Calculated properties

Task: estimate the PBE result for L10 NiCu (P4/mmm) (-0.8% biaxial strain in the (001) plane).
Answer: mean Fermi velocity ⟨vF⟩ 3.023 10⁵ m/s

Task: estimate the LDA result for WMoO6 (Amm2) (-1.5% uniaxial strain along [010]) (remark: doubtful).
Answer: hole conductivity effective mass (directional harmonic mean) 1.516 m₀

Q: What does PBE give for cubic RhMn (Pm-3m)?
A: The spin polarization near EF is 80.34 %, the Hill shear modulus is 85.36 GPa, the E_VRH is 222.1 GPa, the stiffness matrix element C11 is 266.2 GPa, the stiffness matrix element C12 is 145.7 GPa and the stiffness matrix element C44 is 107.7 GPa.

Q: What does PBE give for orthorhombic PtGe2 (Pnnm) ((100)-plane biaxial strain: +1%, cell clamped out of plane)?
A: The mean nearest-neighbour (NN) spacing is 2.550 Å, the minimum first-shell distance around Pt is 2.550 Å and the largest Pt–ligand distance in the first coordination shell is 2.582 Å.

Task: estimate the PBEsol result for monoclinic Mn3LiKO6 (C2) (at 8 GPa).
Answer: largest O–ligand distance in the first coordination shell 2.124 Å and relative change in volume ΔV/V0 -8.469 %

Task: estimate the RPBE result for orthorhombic Ti2YKO6 (Amm2).
Answer: CBM effective mass 1.78 m₀

Task: estimate the r2SCAN result for trigonal InCuAg2 (P3m1) (at 6 GPa).
Answer: lattice parameter along the a axis 2.922 Å, unit cell dimension c 27.14 Å, ρ 9.784 g/cm^3, mean nearest-neighbour (NN) spacing 2.740 Å, minimum first-shell distance around In 2.712 Å and largest In–ligand distance in the first coordination shell 3.009 Å

Task: estimate the LDA result for Re2S2SeTe (P3m1).
Answer: magnetization M 0.0 μB/atom

Task: estimate the SevenNet-0 (machine-learned potential) result for La2BiAlO6 (C2/m).
Answer: formation energy from the elements -2.7 eV per atom

Task: estimate the LDA result for monoclinic ZrO2 (P21/c).
Answer: ρ 5.983 g/cm^3, mean nearest-neighbour (NN) spacing 2.076 Å, lattice parameter along the a axis 5.093 Å, unit cell dimension b 5.190 Å, unit cell dimension c 5.247 Å and lattice parameter β (conventional cell) 99.49 deg
In experiments on it, the density is 5.69 g/cm³ (baddeleyite, specific gravity of pigment) and a = 5.151, b = 5.212, c = 5.317 Å (high-resolution neutron powder diffraction, on the paper's own axes).

Q: What does PET-OMat-S (machine-learned potential) give for cubic BiRb3 (uniaxial strain ∥ [111]: -0.75%)?
A: The energy relative to the unstrained structure is 0.182 meV atom⁻¹ and the σ_uniaxial (tensile > 0) is -0.158 GPa.

Task: estimate the PW91 result for cubic TiPbS3 (Pm-3m) (at 3 GPa).
Answer: DOS near EF (about ±0.2 eV) 0.302 states/eV per atom

Q: What does r2SCAN give for orthorhombic ScNa3As2 (Cmmm) (at 4 GPa)?
A: The DOS near EF (about ±0.2 eV) is 0.279 states/eV per atom.

Task: estimate the PBEsol result for rhombohedral MoZr4N5 (R-3m) (fixed Ti4MoN5 cell) (remark: doubtful).
Answer: DOS near EF (about ±0.2 eV) 0.319 states/eV per atom

Q: What does r2SCAN+rVV10 give for orthorhombic PbO (Pca2₁ before geometry optimization)?
A: The theoretical minimum vertical band gap is 2.537 eV.
Measurements on PbO (P4/nmm) find a smallest direct gap of 2.84 eV (300 K, optical absorption).

Task: estimate the PBEsol result for hexagonal Ga2MnSiO6 (P-6m2) (at 9 GPa).
Answer: lattice parameter along the a axis 3.112 Å, unit cell dimension c 11.75 Å, ρ 5.367 g/cm^3, mean nearest-neighbour (NN) spacing 1.828 Å, minimum first-shell distance around Si 1.702 Å and largest Si–ligand distance in the first coordination shell 1.797 Å

Task: estimate the PET-OMAD-S (machine-learned potential) result for orthorhombic CuTi (Amm2) (uniaxial strain ∥ [100]: -2%).
Answer: atomic volume 14 A^3/atom
As measured, unstrained CuTi (P4/mmm) has a volume of 14.08 Å³/atom (diffraction).

Task: estimate the PBEsol+D3(BJ) result for orthorhombic ordered Mg0.5Zn0.5Cl2 (Cmmm).
Answer: atomic volume 20 A^3/atom

Task: estimate the r2SCAN result for B11 TiAg (P4/nmm).
Answer: atomic volume 17 A^3/atom
As measured, TiAg (P4/mmm) has a volume of 17.17 Å³/atom (diffraction).

Q: What does PBEsol give for 4H-SiC (P63mc) (P63mc before relaxation)?
A: The relative energy vs. the C2 polymorph is -666.2 meV atom⁻¹.

Q: What does LDA give for rhombohedral Al2GaInO6 (R3) (uniaxial strain ∥ [11-20]: -3%)?
A: The CBM effective mass is 0.32 m₀.

Q: What does PBE give for rhombohedral Sn3Ge2C9 (R3m)?
A: The ρ is 5.938 g/cm^3, the mean nearest-neighbour (NN) spacing is 1.821 Å, the lattice parameter along the a axis is 3.022 Å, the unit cell dimension c is 64.66 Å and the average of the 4 shortest interatomic distances from the C site is 1.833 Å.

Task: estimate the PBE result for orthorhombic CuAuZn (Imma).
Answer: atomic volume 16 A^3/atom

Q: What does r2SCAN give for orthorhombic TaTiSiGe (Pmm2) (uniaxial strain ∥ [010]: +1%)?
A: The atomic volume is 16 A^3/atom.